Calculated properties

r²SCAN run on Pb₂Al₃O₆ (space group C2/c) finished: total magnetic moment per atom = 0.00 μB per atom
r2SCAN+U run on Mg₈V₁₅O₂₉(BO₃) (space group P1) finished: average volume per atom = 10.7 A^3/atom
RPBE run on Co₈Ge (space group C2/m) (remark: on (001)) finished: RPBE potential of zero charge U_PZC = -0.45 V, double-layer capacitance (RPBE) = 18.6 μF/cm²
r²SCAN run on Na2Ge2O5 (space group Pbca), (010) surface finished: IP = 4.66 eV
r²SCAN run on TiSi₂N₄ (space group P3̄m1) finished: calculated minimum direct energy gap = 1.92 eV
r²SCAN run on Be4PaN4 (space group I4/m) finished: mass per unit volume = 7.01 g cm⁻³, decomposition energy (negative if stable) = 138 meV/atom, cohesive energy per atom = 5.78 eV/atom
r²SCAN run on rutile titanium(IV) oxide(110) surface finished: IP = 7.61 eV; vs experiment: ionisation energy 8 eV ((110) face)
r2SCANh run on LiYMg₇Zn₁₅N₁₆ (space group P3m1) finished: average volume per atom = 10.9 A^3/atom
r²SCAN run on Lu₃ScAl₈ (space group R3m) finished: mean formation energy of a set of vacancies = 1.80 eV
r2SCAN+rVV10 run on KBa2PCl2 (space group P63mc) finished: formation energy from the elements = -2.07 eV/atom
r²SCAN run on Ag₇V₈O₂₄ (space group P2), neutral O monovacancy, under oxygen-rich conditions finished: defect formation energy = 0.55 eV
r²SCAN run on BaLaW₂ON₅ (space group Cm) finished: average volume per atom = 13.6 A^3/atom
HSE06 run on CaCu₂O₄ (space group Ibam) finished: calculated minimum direct energy gap = 2.80 eV
r²SCAN run on Sc2As (space group P4/nmm) finished: mass per unit volume = 4.59 g cm⁻³, cohesive energy per atom = 4.75 eV/atom, density of states at the Fermi level = 0.589 per eV per atom
r²SCAN run on LaNiSnH₂(112̄4) surface (space group P6₃/mmc), spin-unpolarized finished: surface energy γ = 1.11 J/m2
r²SCAN run on LiTiTa2N4 (space group P-3m1) finished: formation energy from the elements = -1.34 eV/atom